Computed values

When Ag2GeS3 in Cmc21 is calculated with DFT (PBEsol), the volume is 22 Å^3/atom. Experiment gives Ag2GeS3 (Cmc21) a volume of 22.06 Å³/atom (diffraction).
When a nanosheet of NiClI in R3m (1 ML) is calculated with LDA+U, the largest on-site spin moment is 1.466 μ_B.